First-principles data

compound & case & method & volume [Å³/atom] & experiment \\
\hline
3C-silicon carbide & at a pressure of 10 GPa & AM05 & 10 & SiC (F-43m) at ambient pressure: volume = 10.35 Å³/atom (diffraction) \\
B2 AgCd & - & DFT (r2SCAN) & 19 & volume = 18.46 Å³/atom (diffraction) \\